Simulation summary

IrTeF (P3m1) by DD-r2SCANH -> calculated VBM–CBM gap 1.53 eV
Hg$_{3}$ZnS$_{2}$Te$_{2}$ (P3m1) by WC -> calculated VBM–CBM gap 0.00 eV
Ba$_{4}$Sb$_{2}$Sn$_{2}$AsP (Pm), 1 + 1 superlattice by r2SCAN (remark: doubtful: the gap is so narrow that the bands may be crossed or inverted) -> calculated VBM–CBM gap 0.07 eV
Ge$_{2}$SnPbC$_{2}$ (Imm2), 1 + 1 superlattice by MS-B86bl -> calculated VBM–CBM gap 0.00 eV
Ti$_{2}$Ni (I4/mmm) by HSE06 -> calculated VBM–CBM gap 0.00 eV
cubic antiperovskite Ca$_{3}$SnO by HSE12s (remark: doubtful) -> calculated VBM–CBM gap 0.40 eV
HfTiTe$_{3}$ (P2$_{1}$/m) by HSE06 -> calculated VBM–CBM gap 0.00 eV
CuHg$_{2}$GaSe$_{2}$S$_{2}$ (Cm), 2 + 2 superlattice by HSE06 -> calculated VBM–CBM gap 0.70 eV
Ca$_{6}$SiGeO$_{2}$ (P4/mmm), 2 + 2 superlattice by HSE03 (remark: doubtful: differences from other cells or methods may come from unequal k-meshes, smearings or other settings) -> calculated VBM–CBM gap 0.36 eV [experiment: Ca6SiGeO2 (alloy, Pnma): band gap = 0.84 eV (diffuse reflectance)]
CeZrS4 (P4/mmm), 1 + 1 superlattice by LDA+SOC -> calculated VBM–CBM gap 0.00 eV
SrHgBi (P6$_{3}$mc) by sX-LDA -> calculated VBM–CBM gap 0.00 eV
Pb$_{2}$Bi$_{2}$S$_{5}$, 2D slab by LDA -> calculated VBM–CBM gap 0.85 eV